| compound | space group | case | functional | result | measured |
|---|---|---|---|---|---|
| Se5Ti2 | P21/m | - | r²SCAN+rVV10 | computed smallest direct band-gap energy E_g,dir 0.17 eV | - |
| Hf3N4 | C2/m | no spin | r2SCAN meta-GGA | cell volume per atom 13.1 A^3/atom | Hf3N4 (I-43d): volume = 10.75 Å³/atom (diffraction) |